Computed values

crystal, space group, system, measured, method, remark, result
Lu2SSe2, C2, -, -, HSE06, -, crystallographic density D_x 6.726 g/cm³; average nearest-neighbor distance ⟨d_NN⟩ 2.728 Å; unit-cell parameter a 6.773 Å; cell length b 12.30 Å; c 6.770 Å; β (conventional cell) 109.0 °
C14H16Cl2N2O6, #2, at p = 1 GPa, "C14H16Cl2N2O6 (P-1) at ambient pressure: volume 9.91 Å³/atom (180 K, diffraction)", HSE06+D3, -, volume per atom 9.1 A^3/atom
MgPb2Hg2Te5, #44, -, -, PET-OMat-S (machine-learned potential), without LO-TO splitting, highest Γ-point phonon frequency 232 1/cm
Hf2MoCd, P4/mmm, -, -, revTPSS, -, volume per atom 19.3 A^3/atom
NbMoTi4Si2C8, #6, -, -, PBEsol, -, volume per atom 12.3 A^3/atom
Ba3SSe2, P-3m1, -, -, GLLB-SC, -, CBM effective mass 0.44 m_0
FeCoAl, P63/mmc, -, -, RPA@PBEsol, doubtful: it includes the strain energy of another functional's geometry, ΔE_f -0.15 eV per atom
GaIn3P3As, #6, -, -, HSE06, -, calculated bandgap energy 1.07 eV
Co7Ni5, #25, -, -, HSE06, doubtful: the cell isn't fully relaxed, average DOS within approximately ±0.4 eV of the Fermi level 0.345 states/eV per atom; spin polarisation of the electronic states near the Fermi level -33.83 %; largest local magnetic moment (spin contribution) 2.240 μB
Co3CuAl2, #8, -, -, PBEsol, -, average DOS within approximately ±0.2 eV of the Fermi level 0.780 states/eV per atom; spin polarisation of the electronic states near the Fermi level -36.95 %; largest local magnetic moment (spin contribution) 1.312 μB
MoTa2W5, Pm, -, -, HSE06, -, ΔE_f -0.08 eV per atom
Pb2Cd2SSe3, #8, at p = 4.5 GPa, -, r2SCAN, doubtful, CBM effective mass 0.21 m_0